Simulation summary

| Compound | Space group | System | experimental value | Theory | Remark | Result |
|---|---|---|---|---|---|---|
| vacancy-ordered double perovskite Cs2TeI6 | - | +1% [111] uniaxial strain | - | GGA-PBEsol | - | lowest optical phonon at the zone centre (negative if imaginary) 11.05 cm⁻¹; mean electronic relative permittivity 5.874; long-wavelength refractive index (mean over directions) 2.424 |
| Bi6Se2Te7 | C2/m, no. 12 | - | - | r2SCAN+D3(BJ) | - | formation energy -0.29 eV per atom |
| orthorhombic Cu2GeSe3 | Imm2 | +0.5% biaxial strain in the (001) plane | unstrained Cu2GeSe3 (Imm2): band gap 0.8 eV (thermal gap) | WC | - | theoretical band gap 0.00 eV |
| FeMg2B6 | C2/m, no. 12 | - | - | MACE-MPA-0 (machine-learned potential) | - | bulk modulus 188 GPa |
| ordered Sn0.4Ge0.6 | R-3m, no. 166 | - | - | GFN1-xTB (tight binding) | - | volume 27.5 Å³ per atom |
| FeNi | P-6m2, no. 187 | -1.6% [1-100] uniaxial strain | - | GGA-PBEsol | - | theoretical band gap 0.00 eV |
| InGa3O6 | R3 | - | - | GGA-PBEsol | - | lattice constant a 5.136 Å; lattice constant c 13.70 Å; density 6.686 g/cm³; mean distance to the nearest neighbour 1.956 Å |
| awaruite (Ni3Fe) | - | (001) plane strained biaxially by -1% | - | GGA-PBEsol | - | theoretical band gap 0.00 eV |
| ZnTiO3 | C2/m | - | - | PBE+D3(BJ) | - | volume 11.5 Å³ per atom |
| PbInTe | R-3m, no. 166 | 3 GPa | - | rev-vdW-DF2 | - | volume 34.8 Å³ per atom |
| Ti3Mo3C2N4 | P3m1 | - | - | PET-MAD-S 1.6 (machine-learned potential) | - | lowest optical phonon at the zone centre (negative if imaginary) 93.79 cm⁻¹ |
| Ta4MnZn3Al4 | Amm2 | - | - | GGA-PBE | - | formation energy -0.25 eV per atom |
| CrBiO3 | R32, no. 155 | -3% axial strain along [0001] at fixed cross-section | - | PET-OMat-S (machine-learned potential) | without LO-TO splitting | highest zone-center phonon 608 cm⁻¹ |
| α-NaS | - | - | NaS (R-3m): volume 26.23 Å³/atom (diffraction) | LDA | - | volume 21.1 Å³ per atom |
| MgCdSe2 | R3m | - | - | r²SCAN | - | lowest optical phonon at the zone centre (negative if imaginary) 45.10 cm⁻¹; mean electronic relative permittivity 5.212; long-wavelength refractive index (mean over directions) 2.283 |
| Co4YLaP4 | C2/m, no. 12 | spin-unpolarized | - | r2SCAN+rVV10 | - | density of states within about 0.2 eV of the Fermi level 1.197 states/eV per atom |